Calculated properties

* NbIn in R-3m: DFT-r2SCAN atomic volume 20.9 A^3/atom
* monoclinic Y₂SiGe in C2/m, monoclinic, 2 + 2 superlattice: PET-OMAD-S (machine-learned potential) atomic volume 21.5 A^3/atom
* WC-type ZrTe: WC atomic volume 23.3 A^3/atom [lab value: volume = 23.68 Å³/atom (diffraction)]
* rock-salt InP in Fm-3m: MACE-MPA-0 (machine-learned potential) atomic volume 21.1 A^3/atom [lab value: InP (F-43m): volume = 25.03 Å³/atom (diffraction)]
* orthorhombic Co₂Cu₂NiAg in Amm2, orthorhombic, 1 + 1 superlattice: PET-OMat-S (machine-learned potential) atomic volume 12.4 A^3/atom
* monoclinic K₂ZrTiO₆ in Cm, monoclinic, 1 + 1 superlattice: DFT-PBEsol atomic volume 13.2 A^3/atom
* rhombohedral Hf₂GaC in R3̄m, rhombohedral: DFT-PBEsol atomic volume 15.8 A^3/atom
* YLu in P-3m1, 2 + 2 superlattice: DFT-HSE06 atomic volume 32.1 A^3/atom
* orthorhombic ZrTiO₄ in Pmn2₁, orthorhombic, 2 + 2 superlattice: DFT-r2SCAN atomic volume 12.8 A^3/atom
* monoclinic Sn₂SeS in Pm, monoclinic, 3 + 3 superlattice: rev-vdW-DF2 atomic volume 25.6 A^3/atom
* tetragonal LaYCd₆ in P4/mmm, tetragonal, 3 + 3 superlattice: DFT-HSE06 atomic volume 24.1 A^3/atom
* Mg2LiY in P4/mmm, 4 + 4 superlattice: DFT-PBEsol atomic volume 23.6 A^3/atom
* RbLaS2 in R-3m: DFT-PBEsol atomic volume 29.7 A^3/atom [lab value: volume = 30.54 Å³/atom (293 K, diffraction)]
* B2 PdAl: PET-OMat-S (machine-learned potential) atomic volume 14.6 A^3/atom
* α-SnO in P4/nmm, tetragonal: rev-vdW-DF2 atomic volume 17.9 A^3/atom [lab value: volume = 17.46 Å³/atom (diffraction)]
* L12 VCo₃: DFT-PBEsol atomic volume 10.4 A^3/atom [lab value: VCo3 (P6/mmm): volume = 11.21 Å³/atom (diffraction)]
* tetragonal K₂BrCl in P4/mmm, tetragonal, 3 + 3 superlattice: PET-OMat-S (machine-learned potential) atomic volume 35.2 A^3/atom
* cubic TaC: DFT (LDA) atomic volume 10.7 A^3/atom [lab value: volume = 11.04 Å³/atom (diffraction)]
* cubic Sc₂RuCu in Fm3̄m, cubic: DFT-PBEsol atomic volume 16.1 A^3/atom
* Sr4CaCdN2Bi2 in P4/mmm, 1 + 1 superlattice: PET-MAD-S 1.6 (machine-learned potential) atomic volume 26.2 A^3/atom
* tetragonal ScN in P4₂/mnm, tetragonal: PET-OMat-S (machine-learned potential) atomic volume 15.0 A^3/atom [lab value: ScN (Fm-3m): volume = 11.46 Å³/atom (diffraction)]
* tetragonal HfBiSb in P4/nmm, tetragonal, 1 + 1 superlattice: PET-MAD-S 1.6 (machine-learned potential) atomic volume 26.1 A^3/atom
* monoclinic ZrNbMo₂SiGe in P2₁, monoclinic, 2 + 2 superlattice: DFT-r2SCAN atomic volume 16.5 A^3/atom
* tetragonal MoPd₂ in I4/mmm, tetragonal: DFT-HSE06 atomic volume 14.8 A^3/atom
* rhombohedral Cs₂Pb₂AsP in R3m, rhombohedral, 2 + 2 superlattice: DFT-HSE06 atomic volume 37.0 A^3/atom
* wurtzite CdTe in P63mc: SCAN atomic volume 34.5 A^3/atom [lab value: CdTe (F-43m): volume = 34.01 Å³/atom (diffraction)]
* trigonal PtTeS in P3m1, trigonal: r2SCAN+D3(BJ) atomic volume 20.8 A^3/atom
* tetragonal LaScAl₂O₆ in P4/mmm, tetragonal, 1 + 1 superlattice: DFT-r2SCAN atomic volume 10.1 A^3/atom
* trigonal Ti₄AlGaO₂ in P3̄m1, trigonal, 2 + 2 superlattice: DFT-HSE06 atomic volume 12.6 A^3/atom
* hexagonal MgCrN₂ in P6₃/mmc, hexagonal: PET-OMat-S (machine-learned potential) atomic volume 8.6 A^3/atom
* monoclinic HfZrNi₂Si₂Ge₂ in Pm, monoclinic, 2 + 2 superlattice: DFT-r2SCAN atomic volume 15.5 A^3/atom
* hexagonal NbS in P6̄m2, hexagonal: PET-OMat-S (machine-learned potential) atomic volume 15.8 A^3/atom [lab value: volume = 15.55 Å³/atom (diffraction)]